Simulation summary

* Ba₃Au₂Hg₂Sb₄ (P3̄m1, #164): PET-OMAD-S (machine-learned potential) C44 13.29 GPa, Hill-averaged Poisson ratio 0.314, vL (polycrystal) 2.880 km s⁻¹, speed of sound (shear waves, polycrystal) 1.499 km s⁻¹, ΘD (elastic) 159.6 K
* La₂Pd₄Al₃Si (P4̄m2, #115), (100) in-plane biaxial strain of +1.6%: DFT-r2SCAN atomic volume 19.7 Å3/atom
* Cu₄ScInAl₂S₄Se₄ (C2, #5), (100) in-plane biaxial strain of -2%: CHGNet 0.3.0 (machine-learned potential) E_strained − E_unstrained 2.060 meV/atom, direction-averaged in-plane stress σip (positive for tension) -0.744 GPa
* Cs2TlScCl6 (P4/mmm): rev-vdW-DF2 atomic volume 33.2 Å3/atom
* YMnRh₂ (Pmmm, #47): DFT-r2SCAN magnetization M 0.00 μB per atom
* alpha-O (C2/m, #12), (100) in-plane biaxial strain of -3%: rVV10 electron effective mass 2.19 m0
* Mo₄AuGeC₂ (P6̄m2, #187): DFT-PBEsol (remark: without LO-TO splitting) maximum zone-center phonon frequency (no LO-TO splitting) 633 1/cm
* PdAu₄ (Immm, #71): DFT-r2SCAN atomic volume 17.0 Å3/atom
* Ag₂ZnCl₄ (C2, #5): SevenNet-0 (machine-learned potential) atomic volume 27.8 Å3/atom
* stibivanite (Sb₂VO₅) (C2/c, #15), ferromagnetic order: optB86b-vdW+U magnetization M 0.12 μB per atom
* Sn₄SSeTe₂ (Cmmm, #65): PET-OMAD-S (machine-learned potential) (remark: without LO-TO splitting) maximum zone-center phonon frequency (no LO-TO splitting) 150 1/cm
* NbS₂ (R3̄m, #166), (0001) in-plane biaxial strain of +2.4%: r2SCAN+D3(BJ) a 3.451 Å, c-axis lattice parameter 17.95 Å, volumetric mass density 4.225 g/cm3, average nearest-neighbor distance ⟨dNN⟩ 2.488 Å, smallest first-neighbour distance of sulfur 2.488 Å, longest S bond length in the first coordination shell 2.488 Å; vs experimental value: unstrained NbS2 (rhombohedral, R3m): density = 4.4 g/cm³ (298 K)
* In₂Al₃N₄P (I4̄m2, #119): DFT-r2SCAN atomic volume 13.7 Å3/atom
* ZnAsP (I2₁2₁2₁, #24): PET-OMat-S (machine-learned potential) Hill shear modulus 28.60 GPa, Young's modulus E in the Hill approximation 71.57 GPa, Hill-averaged Poisson ratio 0.251, vL (polycrystal) 4.321 km s⁻¹, speed of sound (shear waves, polycrystal) 2.490 km s⁻¹, ΘD (elastic) 300.5 K
* Sc₃RuIr₂Al₃ (P6̄2m, #189), uniaxial strain ∥ [0001]: -3.6%: DFT-r2SCAN atomic volume 16.5 Å3/atom
* GeBi₂Se₄ (R3̄m, #166): OFR2 near-Fermi-level density of states (DOS, window half-width ≈ 0.2 eV) 0.443 states/eV per atom
* rock-salt GaTe: DFT-r2SCAN atomic volume 25.2 Å3/atom; vs experimental value: GaTe (C2/m): volume = 29.94 Å³/atom (diffraction)
* SrCa₂Sc₄O₉ (R32, #155): MACE-MPA-0+D3(BJ) (machine-learned potential) lowest zone-centre optic mode frequency (negative when imaginary) 11.81 1/cm
* NaFeH3 (P63/mmc), spins 90° spiral: DFT-PBEsol magnetization M 0.00 μB per atom
* L12 TaCo₃ (Pm3̄m, #221), uniaxial strain ∥ [111]: -1.5%: DFT-PBEsol atomic volume 11.4 Å3/atom; vs experimental value: unstrained TaCo3 (Pm-3m): volume = 12.36 Å³/atom (diffraction)
* InSiTe3, sheet, +3% biaxial strain in its plane: DFT-HSE06 (remark: doubtful: two programs disagree under PBEsol) electron effective mass 0.14 m0
* Zr₃Co₂Cu (P4/mmm, #123), (001) in-plane biaxial strain of -0.5%: MACE-MPA-0 (machine-learned potential) atomic volume 16.6 Å3/atom
* IrCo₂PdGa₄ (C2, #5): DFT-HSE06 near-Fermi-level density of states (DOS, window half-width ≈ 0.4 eV) 0.251 states/eV per atom, spin polarization ratio near the Fermi energy -4.09 %, max. atomic spin moment ms 1.680 μB
* La2Ag3Pd (Pmm2): DFT-PBEsol formation energy from the elements -0.39 eV per atom
* rutile VO₂ (P4₂/mnm, #136): vdW-DF-cx magnetization M 0.33 μB per atom
* Sr₂Y₂CuAgO₈ (Amm2, #38): MACE-MPA-0 (machine-learned potential) atomic volume 13.6 Å3/atom
* HfRu₂Cu (P4/mmm, #123): DFT-HSE06 (remark: doubtful: it includes the strain energy of another functional's geometry) formation energy from the elements -0.26 eV per atom
* In₅GaP₆ (P3m1, #156): DFT-PBEsol computed lowest direct bandgap 0.430 eV
* AlB2-type CrB₂, uniaxial strain ∥ [0001]: +0.5%: SevenNet-l3i5 (machine-learned potential) E_strained − E_unstrained 0.189 meV/atom, uniaxial stress (+ tensile, − compressive) 1.568 GPa
* RbNiO₆I (P312, #149), at a pressure of 1.5 GPa: DD-RSH-CAM computed band-gap energy 4.72 eV
* BaZnSb₂ (I4/mmm, #139): vdW-DF2 near-Fermi-level density of states (DOS, window half-width ≈ 0.2 eV) 0.222 states/eV per atom
* Cs2UI6 (P-3m1): WC max. atomic spin moment ms 2.080 μB